Calculated properties

When NbRu [P4/mmm] is calculated with DFT (r2SCAN), the volume is 15.8 A^3/atom. As measured, it has a volume of 15.88 Å³/atom (diffraction).